DFT results

Q: What does PBEsol+DMFT give for HfNi2P2 [P-3m1]?
A: The long-time d-shell moment in the paramagnet (maximum over sites) is 0.083 μB, the max. d-shell μ<sub>inst</sub> is 1.001 μB and the quasiparticle mass enhancement is 1.218.

Task: estimate the GGA-PBEsol result for RbCuC2 [P42/mmc].
Answer: mean atomic volume 24.3 A^3/atom
When it is measured, the volume is 25.13 Å³/atom (diffraction).

Task: estimate the WC result for LiSrZnF<sub>6</sub> (lithium strontium zinc fluoride) [P312, trigonal] ((0001) plane strained biaxially by +1.5%, remaining dimensions unchanged).
Answer: N(E) within ~0.2 eV of E<sub>F</sub> 1.079 states/eV per atom, strain energy E<sub>s</sub> 1.360 meV per atom and mean in-plane normal stress in the tension-positive convention 1.714 GPa

Task: estimate the HSE result for Y3ZnIn2 [P4/mmm].
Answer: computed band-gap energy 0.00 eV